First-principles data

Compound	Space group	Functional	Result	experiment
B2 PdAl	No. 221	DFT-r2SCAN	formation energy from the elements -0.89 eV/atom	PdAl (phase not stated): formation enthalpy = -39 kcal/mol, or -0.846 eV/atom (298 K)
antimony trifluoride	No. 40	PBE0	formation energy from the elements -2.39 eV/atom	formation enthalpy = -915.5 kJ/mol (orthorhombic, 298 K)
InF3	R-3c	BLYP	formation energy from the elements -2.54 eV/atom	formation enthalpy = -1189 kJ/mol
Ba3Bi2TeO9	P-3c1	DFT-r2SCAN	calculated minimum direct band gap 2.75 eV	-
titanium nitride	-	PET-MAD (a learned potential that was trained on r2SCAN), at its own relaxed structure and not DFT's	average volume per atom 9.5 A^3/atom	volume = 9.51 Å³/atom (diffraction)
cubic perovskite barium stannate	-	rVV10	average volume per atom 14.7 A^3/atom	volume = 13.87 Å³/atom (diffraction)
orthorhombic perovskite sodium magnesium fluoride	-	PBEsol, at 300 K with vibrations, on the crystal relaxed again in that	average volume per atom 11.6 A^3/atom	volume = 11.23 Å³/atom (225 K, diffraction)
NiAs-type PtPb	-	HSEsol	unit-cell edge length a 4.252 Å; length of lattice vector c 5.456 Å	a = 4.25, c = 5.46 Å (NiAs type (B8))